Calculated properties

Q: What does GGA-PBE give for a sheet of GaSe?
A: The calculated VBM–CBM gap is 1.82 eV.

Task: estimate the GGA-PBEsol result for the (11-20) face of Ge3Sn (space group P3m1) (8.3 Å thick hydrogen-passivated film).
Answer: calculated VBM–CBM gap 1.10 eV

Task: estimate the r²SCAN result for SnSiO4 (space group C2221).
Answer: calculated VBM–CBM gap 3.72 eV

Q: What does HSE06@PBE give for the (010) surface of HfSiO4 (space group Cmmm) (9.8 Å film)?
A: The calculated VBM–CBM gap is 3.01 eV.
Experimentally, bulk HfSiO4 (amorphous) has a band gap of 6.0 eV.

Q: What does GGA-PBE give for a (11-20) film of TiS (about 8 Å thick)?
A: The calculated VBM–CBM gap is 0.00 eV.

Q: What does PW91 give for the (010) face of BaSbBr (space group Fdd2) (5.1 Å thin film)?
A: The calculated VBM–CBM gap is 0.77 eV.

Q: What does HSEsol give for a sheet of BiSb3Te6 (space group Cm) (1 layer)?
A: The calculated VBM–CBM gap is 1.09 eV.
In the lab, bulk BiSb3Te6 (alloy, R-3m) shows a band gap of 0.17 eV (FTIR absorption edge).

Task: estimate the PBE+D3 result for a slab cut parallel to the (10-10) plane of ZnMg2O3 (≈10-Å-thick layer, film plane {211} in the underlying cubic frame, outermost Mg exchanged for Cd).
Answer: calculated VBM–CBM gap 0.00 eV

Task: estimate the WC result for β-beryllium oxide.
Answer: calculated VBM–CBM gap 7.12 eV
As measured, BeO (wurtzite, P63mc) has a band gap of 10.6 eV.

Q: What does HSE06+D3(BJ) give for Zn2GeSiN4 (space group Pc)?
A: The calculated VBM–CBM gap is 3.94 eV.

Task: estimate the HSE06@PBE result for the (110) face of lithium metagermanate (space group Cmc2_1) (9.5 Å thin film).
Answer: calculated VBM–CBM gap 5.26 eV
Experiment gives bulk Li2GeO3 (Cmc21) an optical gap of 6.0 eV.

Q: What does PBE+D3(BJ) give for a two-dimensional structure of BiSbTe3 (space group P2_1/m) (thickness 1 layer)?
A: The calculated VBM–CBM gap is 0.86 eV.

Task: estimate the PBE0@PBE result for the (001) surface of rock-salt BaSe (space group Fm-3m) (6.7 Å film).
Answer: calculated VBM–CBM gap 3.75 eV
Experiment gives bulk BaSe (NaCl structure, Fm-3m) a band gap of 3.42 eV (2 K, indirect, X-Gamma).

Task: estimate the HSE result for a two-dimensional structure of SnGeSe2.
Answer: calculated VBM–CBM gap 1.36 eV

Q: What does HSE06@PBE give for a two-dimensional structure of SnPbBr4 (space group C2/m) (2 ML)?
A: The calculated VBM–CBM gap is 2.96 eV.

Q: What does GGA-PBE give for Li2BiNbO6 (space group R-3)?
A: The calculated VBM–CBM gap is 1.70 eV.